Computed values

PET-OMat-S (machine-learned potential) predicts that Re3VP4 [Pmm2] (remark: without LO-TO splitting) has a top zone-centre optical mode of 471 cm^-1.
PBE+D3(BJ) predicts that InTe [P-6m2] (-0.75% biaxial strain in the (0001) plane) (remark: without LO-TO splitting) has a top zone-centre optical mode of 206 cm^-1.
DFT (PBE) gives tetragonal potassium niobate (biaxially strained by -0.8% in the (001) plane) (remark: without LO-TO splitting) a top zone-centre optical mode of 675 cm^-1. As measured, unstrained KNbO3 (orthorhombic perovskite, Amm2) has a highest zone-centre phonon of 600 cm⁻¹ (ceramic, 300 K, Raman).
DFT (PBEsol) gives AlFe2Ta [Fm-3m] (with the lattice vectors of CrFe2Al) (remark: without LO-TO splitting) a top zone-centre optical mode of 424 cm^-1.
PET-OMAD-S (machine-learned potential) gives TaNbAsBi [Imm2] (remark: without LO-TO splitting) a top zone-centre optical mode of 261 cm^-1.
PBE+D4 predicts that cubic cadmium selenide [F-43m] (biaxially strained by +0.75% in the (111) plane) (remark: without LO-TO splitting) has a top zone-centre optical mode of 167 cm^-1. Experiment gives unstrained CdSe (zincblende, F-43m) a zone-centre TO phonon of 169 cm⁻¹ (300 K).
DFT (PBEsol) predicts that Hg6SeS2Te3 [P31m] (with the lattice vectors of Cd6SeS2Te3) (remark: without LO-TO splitting) has a top zone-centre optical mode of 257 cm^-1.
PET-OMAD-S+D3(BJ) (machine-learned potential) predicts that Bi2Zn3S2Cl8 [C2/m] (remark: without LO-TO splitting) has a top zone-centre optical mode of 405 cm^-1.
MACE-MPA-0 (machine-learned potential) predicts that Cu5Ir [R-3m] (remark: without LO-TO splitting) has a top zone-centre optical mode of 243 cm^-1.
DFT (PBE) predicts that HgCo2Ti [Fm-3m] (remark: without LO-TO splitting) has a top zone-centre optical mode of 218 cm^-1.
PET-OMAD-S (machine-learned potential) predicts that wurtzite InAs [P63mc] (-1% uniaxial strain along [1-100]) (remark: without LO-TO splitting) has a top zone-centre optical mode of 211 cm^-1. In experiments on InAs (P63mc), the highest zone-centre phonon is 217.2 cm⁻¹ (nanostructure, 78 K, Raman scattering).
DFT (LDA) predicts that rhombohedral trinickel diselenide (biaxially strained by -1% in the (0001) plane) (remark: without LO-TO splitting) has a top zone-centre optical mode of 302 cm^-1.
DFT (PBE) predicts that FeSbAs [Pmn2_1] (biaxially strained by +1% in the (001) plane) (remark: without LO-TO splitting) has a top zone-centre optical mode of 288 cm^-1.
DFT (PBEsol) gives ordered W0.5Mo0.5GeSi [P4/mmm] (remark: without LO-TO splitting) a top zone-centre optical mode of 420 cm^-1.
PET-OMat-S (machine-learned potential) predicts that AlGa5N6 [R3] (remark: without LO-TO splitting) has a top zone-centre optical mode of 671 cm^-1.
GFN1-xTB (tight binding) gives a sheet of zirconium diselenide (ZrSe2) (+2.4% uniaxial strain along the shortest lattice vector) (remark: without LO-TO splitting) a top zone-centre optical mode of 203 cm^-1.
DFT (PBEsol) gives D022 tantalum trialuminide (remark: without LO-TO splitting) a top zone-centre optical mode of 360 cm^-1.
SevenNet-l3i5 (machine-learned potential) predicts that Zn2Al2La [P-3m1] (remark: without LO-TO splitting) has a top zone-centre optical mode of 253 cm^-1.
SevenNet-0 (machine-learned potential) predicts that TiCuO2 [R3m] (remark: doubtful: it relaxed to a cell whose proportions differ from the given one's by over 8%; without LO-TO splitting) has a top zone-centre optical mode of 443 cm^-1.
PET-OMAD-S+D3(BJ) (machine-learned potential) predicts that SnTiS4 [P3m1] (remark: without LO-TO splitting) has a top zone-centre optical mode of 375 cm^-1.
PET-MAD-S 1.6+D3(BJ) (machine-learned potential) gives PbHfBa2O6 [P4/mmm] (biaxially strained by +3% in the (001) plane) (remark: without LO-TO splitting) a top zone-centre optical mode of 748 cm^-1.
revPBE predicts that ordered MgTe0.25Se0.25S0.5 [Cm] (remark: without LO-TO splitting) has a top zone-centre optical mode of 323 cm^-1.
rVV10 predicts that ordered Sn0.25Si0.25Ge0.5 [P3m1] (biaxially strained by +3% in the (0001) plane) (remark: without LO-TO splitting) has a top zone-centre optical mode of 318 cm^-1.
DFT (PBEsol) gives YMgKN2 [P-4m2] (under 4 GPa pressure) (remark: without LO-TO splitting) a top zone-centre optical mode of 542 cm^-1.